[MACE-MPA-0 (machine-learned potential)] rhombohedral Al3PtWNb (R3m, rhombohedral): volume = 14.9 Å^3/atom
[hybrid DFT (HSE06)] Au2Al (Pnma), (001) surface, 13.3 Å film: calculated band gap Eg = 0.00 eV; vs measured: bulk Au2Al (phase not stated): band gap 0 eV (metallic, no gap)
[DFT (r2SCAN)] Sr2Au3Bi (Fmmm): near-Fermi-level density of states (DOS, window half-width ≈ 0.4 eV) = 0.277 states/eV per atom
[BLYP] tetragonal Al3CuNi2 (P4/mmm, tetragonal): near-Fermi-level density of states (DOS, window half-width ≈ 0.4 eV) = 0.290 states/eV per atom
[DFT (r2SCAN)] trigonal Zn2BeSe2Te (P3m1, trigonal), (11-20)-oriented surface, 9.9 Å slab: E_surf = 0.42 J/m2
[hybrid DFT (HSE06)] trigonal Sn4Ge3Si5 (P3m1, trigonal), Al substituting for Si (site 5 of 5), on 1 of 15 sublattice sites: calculated energy of the lowest unoccupied state relative to the highest occupied state = 0.000 eV
[optB88-vdW] cubic CuPdZrMg (F-43m, cubic), (110)-oriented surface, 6.8 Å slab: work function Φ = 3.94 eV
[DFT (PBEsol)] Eu2PI (R-3m), neutral I vacancy, 28-atom cell (remark: doubtful: the average over energy may be far from the value at the Fermi level itself, and can even change the other way): near-Fermi-level density of states (DOS, window half-width ≈ 0.4 eV) = 3.580 states/eV per atom
[hybrid DFT (HSE06)] Ga3Al3Sb2PAs3 (Cm), (010) surface, 12.3 Å film: E_vac − E_CBM = 3.92 eV
[r2SCAN+SOC] tetragonal Pd2PtSc (P4/mmm, tetragonal), neutral antisite Pd on the Sc sublattice, 32-atom supercell, referenced to the pure elements (remark: doubtful: it includes the strain energy of another functional's geometry): E_f = 3.89 eV
[DFT (PBEsol)] trigonal TiNa2F6 (P-31m, trigonal): average ε∞ = 2.243, isotropically averaged refractive index n(λ → ∞) = 1.498, optical anisotropy Δn (ne − no) = 0.014; vs measured: TiNa2F6 (hexagonal, P321): refractive index 1.412 (at 589 nm, along c)
[DFT (PBEsol)] tetragonal Cr2MoNbN2 (P4mm, tetragonal): near-Fermi-level density of states (DOS, window half-width ≈ 0.4 eV) = 0.489 states/eV per atom
[DFT-LDA] orthorhombic Ga2Rh2Sr (Cmme, orthorhombic), Si substituting for Ga (4-fold site), on 1 of 12 sublattice sites (remark: doubtful: it includes the strain energy of another functional's geometry): ΔE_sub = -0.41 eV
[HISS] WN2 (P6422), (10-11) surface, 11.9 Å film: calculated band gap Eg = 0.87 eV
[r2SCAN+rVV10] rhombohedral Cd7S4Se3 (R3, rhombohedral), As substituting for S (site 1 of 2), on 1 of 8 sublattice sites (remark: doubtful): total spin moment per cell = 1 Bohr magnetons, largest single-site spin moment (m_max) = 0.173 Bohr magnetons
[DFT (PBEsol)] BiMnSe2Br, (001)-oriented film, slab thickness of about 13 Å (remark: not the ground state): largest single-site spin moment (m_max) = 4.306 Bohr magnetons
[DFT (r2SCAN)] orthorhombic InNiCoSb (Pmma, orthorhombic), neutral antisite Co on the In sublattice, periodic cell with 32 atoms: near-Fermi-level density of states (DOS, window half-width ≈ 0.4 eV) = 0.590 states/eV per atom, spin polarisation in the vicinity of the Fermi level = -26.20 %, total spin moment per cell = 10.83 Bohr magnetons, largest single-site spin moment (m_max) = 2.094 Bohr magnetons
[WC] wolframite-type TaGaO4, Co substituting for Ga, on 1 of 4 sublattice sites: calculated widest gap in the density of states around EF = 1.135 eV, calculated energy of the lowest unoccupied state relative to the highest occupied state = 1.135 eV; vs measured: undoped TaGaO4 (P2/c): band gap 4.61 eV (powder, diffuse reflectance)
[HISS] NiAs-type NbS: near-Fermi-level density of states (DOS, window half-width ≈ 0.4 eV) = 0.465 states/eV per atom
[r2SCAN+D3(BJ)] monoclinic ordered HfS0.25Se0.25Te1.5 (Pm, monoclinic), In substituting for Hf (site 2 of 4), dopant: In, 12.5%: unit-cell edge length a = 6.652 angstrom, unit-cell edge length b = 3.878 angstrom, lattice constant c = 13.83 angstrom, average distance from the dopant site to its 6 nearest neighbors = 2.987 angstrom, relative change in volume per atom = 1.767 %
[BEEF-vdW] orthorhombic SnZrTe10 (Amm2, orthorhombic) (remark: doubtful: it includes the strain energy of another functional's geometry): mixing energy relative to ZrTe5 and SnTe5 in the Cmcm structure = 8.394 meV atom⁻¹
[hybrid DFT (HSE06)] tetragonal BiHfMg (P4/nmm, tetragonal), (100)-oriented surface, 8.7 Å slab: calculated band gap Eg = 0.00 eV
[DFT (r2SCAN)] rhombohedral Ag3Pt (R-3m, rhombohedral), (11-20)-oriented surface, 8.4 Å slab (remark: doubtful): near-Fermi-level density of states (DOS, window half-width ≈ 0.2 eV) = 0.389 states/eV per atom
[r2SCAN+rVV10] orthorhombic Au3PtSc4 (Pmmm, orthorhombic), neutral vacancy on the Au sublattice (8-fold site), periodic cell with 32 atoms: near-Fermi-level density of states (DOS, window half-width ≈ 0.4 eV) = 0.672 states/eV per atom